First-principles data

Formula; Symmetry; System; Functional; Remark; Result
trigonal SrMg₂N₂; P-3m1; -; SCAN; -; volume 14.2 Å³/atom
monoclinic CuNbO₃; C2/m; -; r2SCAN meta-GGA; -; volume 14.0 Å³/atom
(21-30)-oriented trigonal ordered Ga₀.₁₂₅Al₀.₈₇₅Sb surface; P3m1; -; r2SCAN meta-GGA; -; surface energy 0.58 J/m2
tetragonal Ti₈C₂N₅; P4₁2₁2; -; r2SCAN meta-GGA; -; "shear modulus 174 GPa; Young's modulus 422 GPa"
(310)-oriented orthorhombic CuVS₃ surface; C222₁; -; r2SCAN meta-GGA; -; surface energy 0.06 J/m2
triclinic PtGe₅As₂; P-1; -; r2SCAN+rVV10; -; calculated band gap 0.06 eV
(103)-oriented tetragonal MgNi₂As₂ surface; I4/mmm; -; RPBE; -; adsorption energy of H by RPBE 0.40 eV
trigonal Al(PO₃NH₃)(SO₄); P3; (01-11) facet; r2SCAN+rVV10; may be polar; surface energy 1.81 J/m2
tetragonal ReAl; P4/nmm; -; r2SCAN meta-GGA; -; energy of formation -0.36 eV/atom
(010)-oriented orthorhombic ZrAlSi surface; Cmcm; -; r2SCAN meta-GGA; -; work function 3.98 eV
tetragonal Ti₆Re₂Os₃Hg₅; P-4m2; -; r2SCAN+rVV10; -; energy of formation -0.42 eV/atom
(100)-oriented tetragonal CaHgF₄ surface; P4/mmm; -; r2SCAN+rVV10; -; surface energy 0.69 J/m2
NiCu2Al3; P-3m1; (01-11) surface, no spin; r2SCAN meta-GGA; -; surface energy 1.50 J/m2
cubic Zn₄Be₃Ge₃O₁₂S; P-43n; -; r2SCAN meta-GGA; -; volume 12.2 Å³/atom
orthorhombic Li₆Cd₂ZnSi₃Se₁₂; Pmn2₁; -; r2SCAN with spin-orbit coupling; -; "spin splitting at the conduction edge in r2SCAN 0.000 meV; linear coefficient of the conduction edge's spin splitting in r2SCAN 0.10 eV Å; share of Rashba's pattern in the conduction edge's spins in r2SCAN 61 %; share of the conduction edge's spins on one axis in r2SCAN 99 %; overall share of the conduction edge's spins on one axis in r2SCAN 99 %; valley splitting of the valence edge in r2SCAN 0.000 meV"
orthorhombic gadolinium pyrosilicate (Gd₂Si₂O₇); Pnma; -; PBEsol ΔSCF, scaled to measurement; -; estimated energy of Ce³⁺'s lowest 4f-5d absorption 3.79 eV